DFT results

1. IrGa2 in Immm: HSE06 (remark: without LO-TO splitting) highest-frequency Γ mode without LO–TO splitting 265 cm^-1
2. Ge₃S₅Se in Cm, monoclinic: rVV10 (remark: without LO-TO splitting) highest-frequency Γ mode without LO–TO splitting 350 cm^-1
3. scandium oxide (Sc₂O₃) in R-3, rhombohedral: PBEsol (remark: without LO-TO splitting) highest-frequency Γ mode without LO–TO splitting 647 cm^-1 [experimental value: Sc2O3 (Ia-3): highest zone-centre phonon 669 cm⁻¹ (powder, Raman)]
4. SrTl₂P₂ in P6₃/mmc, hexagonal: PET-OMAD-S (machine-learned potential) (remark: without LO-TO splitting) highest-frequency Γ mode without LO–TO splitting 251 cm^-1
5. HfRhNiCu in Pmmm, orthorhombic, (001) in-plane biaxial strain of -1.6%: PBEsol (remark: without LO-TO splitting) highest-frequency Γ mode without LO–TO splitting 244 cm^-1
6. LuSc₃In₄ in I4/mmm, tetragonal: HSE06 (remark: without LO-TO splitting) highest-frequency Γ mode without LO–TO splitting 237 cm^-1
7. Cd4ZnSe5 in I-4m2: PET-OMAD-S (machine-learned potential) (remark: without LO-TO splitting) highest-frequency Γ mode without LO–TO splitting 209 cm^-1
8. Li₃TaSe₄ in P-43m, cubic: PBEsol (remark: without LO-TO splitting) highest-frequency Γ mode without LO–TO splitting 400 cm^-1
9. MgIn2SnN4 in I-42m, on the lattice of MgGa2SnN4: PET-OMat-S (machine-learned potential) (remark: without LO-TO splitting) highest-frequency Γ mode without LO–TO splitting 715 cm^-1
10. barium hexafluorotitanate (BaTiF₆) in R-3m, rhombohedral, +2.4% [11-20] uniaxial strain, lateral dimensions fixed: PBEsol (remark: without LO-TO splitting) highest-frequency Γ mode without LO–TO splitting 598 cm^-1
11. TaNbCo₄Al₆ in I4/mmm, tetragonal, (100) in-plane biaxial strain of -1%: PBEsol (remark: without LO-TO splitting) highest-frequency Γ mode without LO–TO splitting 404 cm^-1
12. MgLu₂RhO₆ in R-3, rhombohedral: r2SCAN (remark: without LO-TO splitting) highest-frequency Γ mode without LO–TO splitting 681 cm^-1
13. Zn₂HgS₃ in I2₁2₁2₁, orthorhombic: PBEsol (remark: without LO-TO splitting) highest-frequency Γ mode without LO–TO splitting 335 cm^-1
14. LaNi₂PC in Cmcm, orthorhombic, fixed LaNi₂PN cell: PBEsol (remark: without LO-TO splitting) highest-frequency Γ mode without LO–TO splitting 597 cm^-1
15. NiPt₂Zn in P4/mmm, tetragonal: PBEsol (remark: without LO-TO splitting) highest-frequency Γ mode without LO–TO splitting 238 cm^-1
16. BaSrMo₂O₈ in Pm, monoclinic: r2SCAN (remark: without LO-TO splitting) highest-frequency Γ mode without LO–TO splitting 924 cm^-1 [experimental value: BaSrMo2O8 (alloy, I41/a): highest zone-centre phonon 892 cm⁻¹ (FT-Raman)]
17. wurtzite cadmium selenide in P6₃mc, hexagonal, (10-10) in-plane biaxial strain of -1%: LDA (remark: without LO-TO splitting) highest-frequency Γ mode without LO–TO splitting 196 cm^-1
18. hexagonal diamond silicon, under uniaxial strain of +0.5% in the [0001] direction: PBEsol (remark: without LO-TO splitting) highest-frequency Γ mode without LO–TO splitting 502 cm^-1 [experimental value: unstrained Si (4-layer polytype, P63/mmc): highest zone-centre phonon 516 cm⁻¹ (powder, Raman at room temperature)]
19. In₂GaAlAs₄ in R3m, rhombohedral: PBEsol (remark: without LO-TO splitting) highest-frequency Γ mode without LO–TO splitting 355 cm^-1
20. Y2Ru2Zn in Immm: PBEsol (remark: without LO-TO splitting) highest-frequency Γ mode without LO–TO splitting 223 cm^-1
21. Sc3ZnN in P63/m: PBEsol (remark: without LO-TO splitting) highest-frequency Γ mode without LO–TO splitting 705 cm^-1
22. Y3Ru2Au in P4/mmm: PET-OMat-S (machine-learned potential) (remark: without LO-TO splitting) highest-frequency Γ mode without LO–TO splitting 199 cm^-1
23. Ba2SrAl2O6 in C2/m: SevenNet-0 (machine-learned potential) (remark: without LO-TO splitting) highest-frequency Γ mode without LO–TO splitting 881 cm^-1
24. TaWSe₃Te in P3m1, trigonal: rev-vdW-DF2 (remark: without LO-TO splitting) highest-frequency Γ mode without LO–TO splitting 283 cm^-1